Simulation summary

With r2SCAN meta-GGA, we obtain for ordered FeSe0.5Te0.5 [P-6m2, hexagonal] a N(E) within ~0.2 eV of EF of 0.812 states/eV per atom, a spin polarisation of the electronic states near the Fermi level of -43.15 % and a maximum site-projected spin moment of 2.419 Bohr magnetons.
Calculations on titanium monosilicide [Cmmm, orthorhombic] (+1.5% biaxial strain parallel to (010)) with RPBE yield a lowest q = 0 optical phonon frequency ν_opt (minus sign if imaginary) of 139.9 cm^-1.
With revPBE, we obtain for Ni3AgCu2Sn2 [Pmm2, orthorhombic] (+3.6% biaxial strain parallel to (001)) a theoretical bandgap of 0.00 eV.
With PBE+D3(BJ), we obtain for NbWMo2S8 [Pmm2] a formation energy per atom of -1.03 eV/atom.
With HSE06@PBE, we obtain for AgH4SbO4 [P2/m, monoclinic] a theoretical lowest direct band-gap energy E_dir of 2.826 eV.
With DFT (PBEsol), we obtain for ordered Mg0.5Cd0.5S [R-3m, rhombohedral] (+1.5% biaxial strain parallel to (0001)) a harmonic mean of the directional hole effective masses of 0.686 m_0.
Calculations on ordered Sn0.125Si0.375Ge0.5 [I-42m, tetragonal] with r2SCAN meta-GGA yield a formation energy per atom of 0.05 eV/atom.
With DFT (PBEsol), we obtain for ZnSiN2 [P3m1] (at 3 GPa) a theoretical lowest direct band-gap energy E_dir of 0.682 eV.
With AM05, we obtain for GaAl4Sb5 [I-4] (remark: doubtful: it includes the strain energy of another functional's geometry) a formation energy per atom of -0.11 eV/atom.
With DFT (PBEsol), we obtain for ordered Hf0.4Ti0.6N [R-3m, rhombohedral] (ε_[0001] = +2%, uniaxial) a lattice constant a of 3.059 Å, a c of 37.98 Å, a calculated density of 9.239 g/cm³, an average distance from each atom to its closest neighbor of 2.159 Å, a shortest bond length from Ti to its first coordination sphere of 2.126 Å and a longest Ti–X distance (X = first-shell neighbor) of 2.167 Å.
With DFT (PBEsol), we obtain for ordered NiGe0.5Si0.5 [Pmn2_1, orthorhombic] (in the Pd2GeSi lattice) an average distance from each atom to its closest neighbor of 2.413 Å and an avg. NN distance at the Ni site (10 neighbors) of 2.692 Å.
Calculations on rock-salt strontia [Fm-3m, cubic] with DFT (PBE) yield a B0 of 94 GPa. Measurements on SrO (Fm-3m) find a bulk modulus of 88 GPa (ultrasonic pulse-echo).
With DFT (PBE), we obtain for Ag2Sn3 [P-3m1] (-2% uniaxial strain along [11-20]) a cell volume per atom of 25.2 Å³/atom.
Calculations on Ga4PN3 [P-43m, cubic] with DFT (PBEsol) yield a theoretical Vickers hardness (Hv, empirical model) of 12.21 GPa, a vL (polycrystal) of 6.817 km/s, a transverse elastic wave velocity in the polycrystal of 3.841 km/s and a Debye temperature derived from elastic moduli of 536.5 K.
With DFT (PBE), we obtain for ordered SrHf0.5Zr0.5O3 [P2_1/c, monoclinic] (+2.4% biaxial strain parallel to (001)) a theoretical bandgap of 3.61 eV.
Calculations on altaite (lead(II) telluride) (ε_[001] = -2%, uniaxial) with PET-OMAD-S (machine-learned potential) yield a strain energy of 5.405 meV/atom and a uniaxial stress σ (positive in tension) of -2.725 GPa.
Calculations on gallium antimonide-I (+4.5% equibiaxial strain in (001), other strain components zero) with DFT (PBEsol) yield a theoretical bandgap of 0.00 eV. Experiment gives unstrained GaSb (F-43m) a band gap of 0.8 eV (80 K, optical absorption edge).
With HSE06@PBE, we obtain for ordered Ga0.75Al0.25As [Pmm2, orthorhombic] a theoretical bandgap of 1.57 eV. When Ga0.75Al0.25As (alloy, F-43m) is measured, the band gap is 1.81 eV (film, 300 K, direct, reflectivity).
With PBE+U, we obtain for Na3V3O8 [P-3m1] a maximum site-projected spin moment of 1.800 Bohr magnetons.
Calculations on SnSiC2 [P3m1] with DFT (PBE) yield a lattice constant a of 3.350 Å, a c of 16.53 Å, a calculated density of 5.298 g/cm³, an average distance from each atom to its closest neighbor of 1.993 Å, a shortest bond length from Si to its first coordination sphere of 1.865 Å and a longest Si–X distance (X = first-shell neighbor) of 2.024 Å.
With r2SCAN meta-GGA, we obtain for ordered GeS0.4Se0.6 [C2/m, monoclinic] (pressurized to 1.5 GPa) a lattice constant a of 12.87 Å, a unit-cell parameter b of 3.882 Å, a c of 9.491 Å, a calculated density of 5.344 g/cm³, an average distance from each atom to its closest neighbor of 2.708 Å and a shortest bond length from S to its first coordination sphere of 2.684 Å.
Calculations on TaRuO4 [Pmn2_1, orthorhombic] with DFT (PBEsol) yield a formation energy per atom of -1.99 eV/atom.
Calculations on In4Ga2P3As3 [Cm, monoclinic] with PET-OMat-S (machine-learned potential) yield a Debye temperature derived from elastic moduli of 283.4 K.
Calculations on TiNbCo4 [F-43m, cubic] with DFT (PBEsol) (remark: doubtful) yield a N(E) within ~0.2 eV of EF of 1.500 states/eV per atom and a maximum site-projected spin moment of 0.115 Bohr magnetons.
With DFT (PBE), we obtain for BAlSb2 [P-4m2] a B0 of 66 GPa.
Calculations on Si4GeC3 [Cm, monoclinic] (ε_[010] = +0.75%, uniaxial) with DFT (PBE) yield a cell volume per atom of 12.9 Å³/atom.
With rev-vdW-DF2, we obtain for Cd3Br4Cl2 [P-1, triclinic] (remark: doubtful) a harmonic mean of the directional hole effective masses of 1.173 m_0.
Calculations on Ti3VSi2Ge2 [Pmmm, orthorhombic] (-0.8% biaxial strain parallel to (001)) with r2SCAN meta-GGA yield a theoretical bandgap of 0.00 eV.
With DFT (PBEsol), we obtain for copper indium oxide [P6_3/mmc, hexagonal] (in the CuGaO2 lattice) (remark: without LO-TO splitting) a highest-frequency Γ mode without LO–TO splitting of 921 cm^-1. Experimentally, unstrained CuInO2 (3-layer polytype, R-3m) has a highest zone-centre phonon of 678 cm⁻¹ (powder, Raman).
Calculations on CsRbZrBr3I3 [C2, monoclinic] with DFT (PBE) yield a formation energy per atom of -1.76 eV/atom.
With DFT (PBEsol), we obtain for Fe4CdB4Pb [Cmmm, orthorhombic] a net magnetic moment μ of 0.43 μB/atom.
With DFT (PBE), we obtain for cubic barium tin oxide [Pm-3m, cubic] (+2.4% biaxial strain parallel to (110)) a cell volume per atom of 15.1 Å³/atom. In the lab, unstrained BaSnO3 (Pm-3m) shows a volume of 13.87 Å³/atom (diffraction).